Simulation summary

With r2SCAN+rVV10, we obtain for tetragonal CsRbAuTl2In4 [I4mm] a V/N of 32.0 Å³/atom.
Calculations on monoclinic B11N10 [P2/m] (nonmagnetic calculation) with r2SCAN yield a V/N of 9.6 Å³/atom.
Calculations on rhombohedral Mg15Ti16RuO48 [R3] with r2SCAN yield a V/N of 10.2 Å³/atom.
Calculations on rhombohedral Ag3In2(PO4)3 [R-3c] with HSE06 yield a V/N of 14.0 Å³/atom.
With r2SCAN, we obtain for NiSn4 [P3121] a V/N of 22.9 Å³/atom.
With r2SCAN, we obtain for Cu2CdHfS4 [I-4] a V/N of 21.1 Å³/atom.
Calculations on Hf2RePt [Fm-3m] with r2SCAN yield a V/N of 17.7 Å³/atom.
With r2SCAN, we obtain for AlTaO4 [I41/a] a V/N of 9.6 Å³/atom. In the lab, AlTaO4 (C2/m) shows a volume of 11.73 Å³/atom (diffraction).
Calculations on Na2Ca(O2)2 [I-42d] with r2SCAN yield a V/N of 13.4 Å³/atom.
With r2SCAN, we obtain for wurtzite aluminium nitride [P6_3mc] a V/N of 10.4 Å³/atom. Measurements on it find a volume of 10.43 Å³/atom (diffraction).
Calculations on orthorhombic BiMg2VO6 [Cmcm] with r2SCAN+rVV10 yield a V/N of 13.1 Å³/atom.
With r2SCAN, we obtain for trigonal Ag7AuF4 [P3m1] a V/N of 14.9 Å³/atom.